monoclinic GdNbO4: theory against experiment

Bulk modulus: lab: 164 GPa (powder, high-pressure X-ray diffraction) | calculated: r²SCAN+rVV10 151 GPa; r²SCAN 144 GPa
Band gap: lab: 4.93 eV (optical gap, from a fit that allows for excitons, at an unstated temperature, by diffuse reflectance, on a powder) | calculated: r²SCAN+rVV10 4.11 eV; HSE 5.25 eV; HSEsol 5.07 eV; PBEsol+SOC 3.21 eV; mBEEF 3.92 eV; r²SCAN 4.14 eV; GGA-PBEsol 3.30 eV; PBEsol+U 3.49 eV; HISS 5.92 eV; LDA 3.15 eV
Néel temperature: lab: 1.67 K | calculated: r²SCAN linear response, Monte Carlo 2 K; r²SCAN 2.1 K